Simulation summary

1. BaEu2NiO5 (100) surface (Immm), 7.5 Å thick film: r²SCAN theoretical band gap 0.0 eV
2. UOS (P4/nmm), Cl substituting for S, 1 in 8: HSE (remark: doubtful: it includes the strain energy of another functional's geometry) substitution energy -0.1 eV
3. Mg2GeSi2O8 (C2/m): r²SCAN shortest distance between two atoms 1.612 Å
4. MgTa2O6 (P42/mnm): HISS theoretical widest gap near the Fermi level 5.287 eV, theoretical gap between filled and empty levels 5.287 eV [measured: optical gap = 4.28 eV (at an unstated temperature, from the absorption edge in transmission, on a single crystal)]
5. VW3N4 (Pmm2), Mo_W (site 1 of 3), substituted fraction x = 1/12: r²SCAN lattice constant a 2.838 Å, lattice constant b 5.621 Å, lattice constant c 4.907 Å, mean distance from the doped site to its 6 nearest neighbours 2.203 Å, change in volume per atom -0.108 %
6. MoSi2-type Ti2Pd (I4/mmm), W substituting for Pd, 20% W: GGA-PBEsol density of states within about 0.4 eV of the Fermi level 0.939 states/eV per atom
7. La2Rh4Ga3Al (P-4m2), Rh_Ga^× (5-fold site), 30-atom supercell, elemental reference states: MACE-MPA-0 (machine-learned potential) formation energy 1.7 eV
8. Pd5Cu2Sb (C2/m), V_Sb^×, simulation box of 32 atoms: r²SCAN mean outward shift of the defect site's first shell of neighbours -0.026 Å, largest shift of a host atom 0.047 Å
9. berndtite (SnS2) (P-3m1), Si_Sn, Si doping level: 5.56%: HSE theoretical widest gap near the Fermi level 2.345 eV, theoretical gap between filled and empty levels 2.345 eV [measured: SnS2 (P-3m1): band gap = 2.21 eV (single crystal, grown by chemical vapor transport)]
10. AgCu3 (P4/mmm), neutral Cu vacancy (next to 4 Ag and 8 Cu), 32-atom cell: r²SCAN mean outward shift of the defect site's first shell of neighbours -0.025 Å, largest shift of a host atom 0.073 Å
11. Rh (Fm-3m): r²SCAN (remark: doubtful: the average over energy may be far from the value at the Fermi level itself, and can even change the other way) density of states within about 0.4 eV of the Fermi level 1.370 states/eV per atom
12. HgZn2S3 (R3m): HSE theoretical widest gap near the Fermi level 1.778 eV, theoretical gap between filled and empty levels 1.778 eV
13. FeCo4Pt (10-10) surface (P6/mmm), 3.5 Å thick film: HSE (remark: doubtful: it includes the strain energy of another functional's geometry) surface energy 1.8 J/m2
14. Ti3Se4 (P63/m): GGA-PBEsol density of states within about 0.4 eV of the Fermi level 0.557 states/eV per atom
15. B19 MoRh (100) surface, 8.8 Å thick film: r²SCAN density of states within about 0.2 eV of the Fermi level 0.841 states/eV per atom
16. Ti4Pd4Au3 (I4/mmm): r²SCAN volume 16 Å³/atom
17. V5Al2 (C2/m), (100) surface, 13.7 Å film: HSE work function 3.9 eV
18. PbCdSnTe3 (Imm2): PET-OMat-S (machine-learned potential) lowest optical phonon at the zone centre (negative if imaginary) -39.84 cm⁻¹
19. CoAsP (P21/c): TPSS (remark: doubtful: it includes the strain energy of another functional's geometry) formation energy -0.4 eV/atom
20. PtPd8Sn2 (Immm): GGA-PBEsol lowest optical phonon at the zone centre (negative if imaginary) 61.29 cm⁻¹
21. SrPd2GaSi (P4/nmm): HSE density of states within about 0.2 eV of the Fermi level 0.500 states/eV per atom
22. MgTaNi2 (110) surface (P4/mmm), 8.7 Å thick film: SG4 work function 4.1 eV
23. Hf3NbMo2N6 (R3), V_Hf^× (site 1 of 3), simulation box of 48 atoms: HSE density of states within about 0.4 eV of the Fermi level 0.263 states/eV per atom
24. α-SnO, Mn_Sn, substituted fraction x = 1/16: HSE (remark: doubtful: it includes the strain energy of another functional's geometry) substitution energy -0.8 eV